Computed values

formula, space group, case, functional, remark, result, expt.
ordered Mg₀.₄Zn₀.₆O, Imm2, "Fe-on-Zn substitution (Fe_Zn) (site 2 of 2), 1 of 9 replaced", PBEsol, "doubtful: the moment doesn't fit the electron count, so bands are partly filled on this k-mesh", calculated largest E_g near the Fermi energy 0.763 eV; calculated HOMO-LUMO gap 0.000 eV, "Mg0.4Zn0.6O (alloy, wurtzite, P63mc): optical gap = 4.35 eV (film, 298 K, direct-gap plot, excitonic edge, barrier layer, optical transmittance)"
K₃TaO₈, I4̄2m, -, HSE03, -, calculated largest E_g near the Fermi energy 5.100 eV; calculated HOMO-LUMO gap 5.100 eV, -
In₂GaAl₃N₆, Cm, -, PBEsol+D3(BJ), -, calculated largest E_g near the Fermi energy 1.717 eV; calculated HOMO-LUMO gap 1.717 eV, -
ordered GeS₀.₂₅Se₁.₇₅, C2, "neutral vacancy on the Ge sublattice (V_Ge) (next to 4 Se), periodic cell with 36 atoms", HSE06@PBE, -, calculated largest E_g near the Fermi energy 2.372 eV; calculated HOMO-LUMO gap 2.372 eV, -
willemite-II Si₃N₄, -, "neutral vacancy on the N sublattice (V_N), periodic cell with 28 atoms", PBE0, -, calculated largest E_g near the Fermi energy 2.603 eV; calculated HOMO-LUMO gap 0.000 eV; M_tot per cell 1 Bohr magnetons; max. atomic spin moment m_s 0.096 Bohr magnetons, undoped Si3N4 (amorphous): band gap = 5.0 eV (stoichiometric)
cubic spinel Ge₃N₄, -, -, r²SCAN, -, calculated largest E_g near the Fermi energy 2.305 eV; calculated HOMO-LUMO gap 2.305 eV, -
cubic perovskite SrTiO₃, -, "F-on-O substitution (F_O), 1 of 24 replaced", r²SCAN+D3(BJ)-ATM, -, calculated largest E_g near the Fermi energy 2.374 eV; calculated HOMO-LUMO gap 0.000 eV, "undoped SrTiO3 (Pm-3m): band gap = 3.24 eV (powder, diffuse reflectance)"
ordered In₀.₇₅Ga₀.₂₅P, Amm2, "Se-on-P substitution (Se_P) (next to 2 Ga and 2 In), 6.25% Se doping", PBE, -, calculated largest E_g near the Fermi energy 0.314 eV; calculated HOMO-LUMO gap 0.000 eV, "In0.75Ga0.25P (P63mc): band gap = 1.6 eV (nanostructure, 10 K, photoluminescence assigned to band-to-band emission)"
graphite (C), P6₃/mmc, "Ge substitutional (Ge_C) (site 1 of 2), 1 of 36 replaced", RPBE, "doubtful: the k-points may have missed a band edge, or a crossing of bands", calculated largest E_g near the Fermi energy 0.318 eV; calculated HOMO-LUMO gap 0.318 eV, "undoped C (graphite, P63/mmc): band gap = 0.0 eV (0 K)"
Mg2SSe, P3m1, -, PBE, -, calculated largest E_g near the Fermi energy 2.665 eV; calculated HOMO-LUMO gap 2.665 eV, -
W3MoSe6Te2, P3m1, "As substituting for Te (site 2 of 2), 1 in 8", PBE+D3(BJ), -, calculated largest E_g near the Fermi energy 0.614 eV; calculated HOMO-LUMO gap 0.000 eV, -
half-Heusler HfNiSn, F4̄3m, "In-on-Sn substitution (In_Sn), 1 of 8 replaced", LDA, -, calculated largest E_g near the Fermi energy 0.380 eV; calculated HOMO-LUMO gap 0.000 eV, "HfNiSn (half-Heusler, F-43m): band gap = 0.22 eV (approximate, undoped)"